| compound | space group | system | lab value | theory | remark | ionization energy [eV] |
|---|---|---|---|---|---|---|
| (010) Cd3 Mg2 Se2 Te3 surface | Cm | film 6.7 angstroms in thickness | - | PBEsol | - | 5.5 |
| Ga1 In1 Se1 Te1 | P3m1 | 2D sheet, 2L | - | HISS | doubtful | 6.0 |
| (110) Cl4 Mg1 Tl2 surface | C2/m | film 10.8 angstroms in thickness | - | WC | - | 6.2 |
| In2 Sb4 Se4 Te5 | - | 2D sheet | - | r2SCAN | doubtful | 5.3 |
| (110) F2 Ra1 surface | Fm-3m | film 9.0 angstroms in thickness | - | HSEsol | - | 7.7 |
| CsCuS | Cmcm | (100) surface, 7.9 Å film | - | HSE06 | - | 3.4 |
| (100) cotunnite PbCl2 surface | Pnma | film 7.7 angstroms in thickness | - | r2SCAN | - | 6.8 |
| (010) O6 Sr1 W2 surface | C2/m | film 4.4 angstroms in thickness | - | HSE06 | - | 7.1 |
| Cu1 K2 O2 | - | slab cut parallel to the (110) plane, ≈11-Å-thick layer, indices in the ordered crystal's lattice basis | - | HSE06 | - | 4.7 |
| (110) Al2 Bi1 Sb1 surface | I-42d | film 13.3 angstroms in thickness | - | PBEsol | - | 4.6 |
| (100) Ba2 Ca1 S3 surface | Immm | film 8.6 angstroms in thickness | - | r2SCAN | - | 4.1 |
| NaLi2LaP2 | P-3m1 | (11-20) surface, 10.7 Å film | - | PBEsol | - | 3.8 |
| (010) Br3 In1 Mg1 surface | Pnma | film 7.8 angstroms in thickness | - | SOGGA | - | 6.2 |
| Ag2SiSe3 | P21/c | (010) surface, 3.4 Å film | - | r2SCAN | - | 5.6 |
| Rb2NaCrF6 | Fm-3m | (110) surface, 11.9 Å film | - | HISS | - | 8.0 |
| H2Cd2O3 | P-3m1 | sheet, 2 layers | - | rVV10 | - | 4.1 |
| (11-20) Cd2 Cs1 Na1 Sb2 surface | P-3m1 | film 12.1 angstroms in thickness | - | LDA | - | 3.8 |
| P1 S2 Se1 Zn1 | C2/m | 2D sheet, layer count 1 | - | LDA | - | 6.0 |
| Ga5N2P3 | Imm2 | (100) surface, 5.4 Å film | - | HSE06 | - | 5.7 |
| InAl2P2As | Cm | (010) surface, 4.0 Å film | - | MVS | - | 6.3 |
| (100) Hg3 Te5 Zn2 surface | Imm2 | film 6.7 angstroms in thickness | - | HSE12 | - | 5.6 |
| PtSiS | - | (100) film, about 9 Å thick, with Te for the outermost S | - | HSE06 | - | 5.0 |
| (11-20) α-Fe2O3 surface | R-3c | film 7.0 angstroms in thickness | Fe2O3 (hematite (alpha, corundum type), R-3c): ionisation energy = 6.6 eV (film, photoelectron spectroscopy) | r2SCAN | - | 5.9 |
| (110) Cs1 H1 O1 surface | Pnma | film 9.2 angstroms in thickness | - | LDA | - | 4.1 |
| MgSnN2 | Pna21 | (100) surface, 8.9 Å film | - | LDA | - | 4.8 |
| VCl3 | P-31m | sheet, 2 layers | - | r2SCAN | - | 6.6 |
| Br1 Ca2 Fe1 O3 | P4/nmm | 2D sheet, layer count 1 | - | HSE06+D3(BJ) | not the ground state | 5.6 |
| (010) Ag2 Cd1 S3 Si1 Te1 surface | Cm | film 3.9 angstroms in thickness | - | r2SCAN | - | 5.7 |
| (100) Ge1 Pt1 S1 surface | Pca2_1 | film 8.8 angstroms in thickness | - | MVS | - | 5.0 |
| (010) Mg5 S1 Se4 surface | Immm | film 5.4 angstroms in thickness | - | HLE17 | - | 6.7 |
| Ba2CoB2O6 | C2/m | (100) surface, 4.2 Å film | - | HSE06 | not the ground state | 4.3 |
| YTaO4 | I41md | (110) surface, 12.2 Å film | - | PBEsol | - | 7.1 |